DFT results

Hf6O9N2 (#1) by DFT (PBE) -> mean atomic volume 13 Å³/atom
KInS2 (#122) by r2SCAN+rVV10 -> mean atomic volume 28 Å³/atom [experimental value: KInS2 (C2/c): volume = 27.91 Å³/atom (diffraction)]
ordered SmMg2.5Cd0.5Ni (#38) by r2SCAN meta-GGA -> mean atomic volume 22 Å³/atom
U2O2S (#164) by r2SCAN meta-GGA -> mean atomic volume 18 Å³/atom
SrThF6 (C2/m) by r2SCAN meta-GGA -> mean atomic volume 14 Å³/atom
Heusler Co2HfAl by r2SCAN meta-GGA -> mean atomic volume 14 Å³/atom
Hf2W2Re2Os (#139), non-spin-polarized by r2SCAN meta-GGA -> mean atomic volume 17 Å³/atom
cesium metaphosphate (CsPO3) (#4) by r2SCAN meta-GGA -> mean atomic volume 20 Å³/atom
Ba2PdSi2O7 (#113) by r2SCAN meta-GGA -> mean atomic volume 16 Å³/atom
BaMg2Ir2 (#139) by r2SCAN meta-GGA -> mean atomic volume 22 Å³/atom
formic acid (CH2O2) (#33) by r2SCAN+rVV10 -> mean atomic volume 9 Å³/atom
BeB2S4 (#82) by HSEsol -> mean atomic volume 14 Å³/atom
Sr3Pt17Au5 (C2/m) by DFT (PBEsol) -> mean atomic volume 18 Å³/atom
MnCoB (Ima2) by r2SCAN meta-GGA -> mean atomic volume 9 Å³/atom
Mg6CdV2O12 (#141) by r2SCAN+U -> mean atomic volume 11 Å³/atom
NiTeI (#131) by r2SCAN meta-GGA -> mean atomic volume 27 Å³/atom
Cs2Hg3Te2Se2 (Iba2) by DFT (PBE) -> mean atomic volume 38 Å³/atom
CsTcH8 (#160) by r2SCAN meta-GGA -> mean atomic volume 14 Å³/atom
alpha-thorium disilicide by r2SCAN+rVV10 -> mean atomic volume 20 Å³/atom [experimental value: volume = 20.35 Å³/atom (diffraction)]
calcium selenide (CaSe) (#194) by r2SCAN meta-GGA -> mean atomic volume 26 Å³/atom
CoFe3O6 (#5) by r2SCAN+U -> mean atomic volume 10 Å³/atom
V2MnCoB4 (#25) by r2SCAN meta-GGA -> mean atomic volume 9 Å³/atom
Li2B2O3F2 (#4) by r2SCAN meta-GGA -> mean atomic volume 8 Å³/atom
Pb2LuNbO6 (#146) by r2SCAN meta-GGA -> mean atomic volume 14 Å³/atom
SCl2 (P21) by r2SCAN+rVV10 -> mean atomic volume 26 Å³/atom
Co3Te2Se2 (#12) by r2SCAN+rVV10 -> mean atomic volume 18 Å³/atom
LaGaGe (#156) by r2SCAN meta-GGA -> mean atomic volume 24 Å³/atom
KTi2VO6 (#63) by r2SCAN+rVV10 -> mean atomic volume 13 Å³/atom
GdRhAl (Pnma) by DFT (PBE) -> mean atomic volume 20 Å³/atom
Ca9Si3Sb2 (Pnma) by r2SCAN meta-GGA -> mean atomic volume 31 Å³/atom
ScIrF6 (#148) by r2SCAN meta-GGA -> mean atomic volume 13 Å³/atom
Pb2PdI6 (#14) by r2SCAN+rVV10 -> mean atomic volume 36 Å³/atom